DFT results

Ag3Cu2Pd4 (C2/m, no. 12); r²SCAN; permittivity at 633 nm (ε1): -7.8; permittivity at 633 nm (ε2): 16
CoMn2O6Ti (R3, no. 146); r2SCAN+U shifted to the HSE06 gap; computed onset above band gap: 0.10 eV; onset of direct absorption at 10 per μm: 1.92 eV; direct absorption at 589 nm: 25 per μm; efficiency of an ideal solar cell 0.5 μm thick by direct absorption: 24.4 %
Ag3La2 (Fdd2, no. 43); r²SCAN; mean Bader basin volume (La): 25.4 Å³; mean Bader basin volume (Ag): 25.8 Å³
In8Sn3Bi2 (C2/m); r²SCAN; resistivity times mean free path along worst axis: 15.9 ×10⁻¹⁶ Ω m²
Ta3NbGa2C2 (P3m1); r²SCAN; unscreened plasma energy of free electrons: 4.84 eV; least unscreened plasma energy over polarisations: 2.82 eV; lowest plasmon: 21.01 eV; sunlight absorbed by an opaque piece: 46 %; daylight through a 10 nm film: 26 %; width of hyperbolic range: 0.00 eV
Cr2GaO8Rb (C2/m, no. 12); r²SCAN; elastic constant (C46): 2.4 GPa
HfNi12Zn3 (P4/mmm); r²SCAN; site moments (Hf): -0.06 μB
LaZn2 (Fd-3m); r²SCAN; energy of formation: -0.35 eV/atom; vs measured: LaZn2 (Imma): formation enthalpy = -101.1 kJ/mol (powder, 298 K, solution calorimetry in liquid tin)
CuY3Zn2 (Cmmm, no. 65); r²SCAN; permittivity at 633 nm (ε1): 0.29; permittivity at 633 nm (ε2): 14
CaCuGa2Pt (P4/nmm, no. 129); r²SCAN; width of hyperbolic range: 0.00 eV; mean interband ε2 from 800 to 2500 nm: 45
CCoZr (P-62m, no. 189); r²SCAN; shear modulus: 130 GPa; Young's modulus: 330 GPa; Poisson ratio: 0.27; density: 7.86 g/cm³; hydrostatic bulk modulus: 235 GPa; universal anisotropy index: 0.12
Al2BaPd2 (I4/mmm, no. 139); r²SCAN; elastic constant (C11): 90.0 GPa; elastic constant (C12): 41.1 GPa; elastic constant (C13): 39.0 GPa; elastic constant (C33): 53.8 GPa; elastic constant (C44): 30.8 GPa; elastic constant (C66): 11.7 GPa
La4Co3In16 (P4/mmm); r²SCAN; field gradient Vzz (La): -3.26 ×10²¹ V/m²; field gradient's asymmetry (La): 0.66; quadrupole coupling size (La): 16.2 MHz; highest NQR line (La): 3.32 MHz
C15H19ClN2OS (P-1, no. 2); HSE; computed least direct gap: 3.62 eV; computed band gap with spin-orbit coupling: 3.59 eV
BiCeRb2Se4 (P2/m, no. 10); r2SCAN+rVV10; energy of formation: -1.47 eV/atom
elpasolite-type F6H8InN2Na; r²SCAN; highest NQR line (H): 0.167 MHz; field gradient Vzz (F): 7.03 ×10²¹ V/m²; field gradient's asymmetry (F): 0.00
C2H6CsNO4S2 (P21/c); r2SCAN+rVV10; distance to the next valence band: 0.00 eV
Br2ClTb (C2/m, no. 12); r2SCAN+rVV10; energy of formation: -2.31 eV/atom
NH6PO4 (I-42d); r²SCAN; computed band gap: 6.22 eV; vs measured: optical gap = 6.8 eV (approximate one-photon absorption edge)
BiLa2Ni4Sb3 (P-4m2, no. 115); r²SCAN; interband ε2 (3 eV): 11; interband ε2 (5 eV): 11
AgAu2Ba6Ni (R3, no. 146); r²SCAN; field gradient Vzz (Ni): 0.05 ×10²¹ V/m²; field gradient's asymmetry (Ni): 0.00; quadrupole coupling size (Ni): 0.199 MHz; highest NQR line (Ni): 0.100 MHz; field gradient Vzz (Ag): -0.72 ×10²¹ V/m²; field gradient's asymmetry (Ag): 0.00
Ba2GePd6Zn (C2/m, no. 12); r²SCAN; mean Bader charge (Ba): 1.31 e; mean Bader charge (Pd): -0.51 e; mean Bader charge (Zn): 0.20 e; mean Bader charge (Ge): 0.21 e
Be3K2Se4 (P2/c, no. 13); r²SCAN; mean electron mass: 0.46 m_e
NiRh3 (I4/mmm, no. 139); r²SCAN; interband ε2 (0.5 eV): 171; interband ε2 (0.75 eV): 104; interband ε2 (1 eV): 79; interband ε2 (1.25 eV): 78; interband ε2 (1.5 eV): 58; interband ε2 (2 eV): 33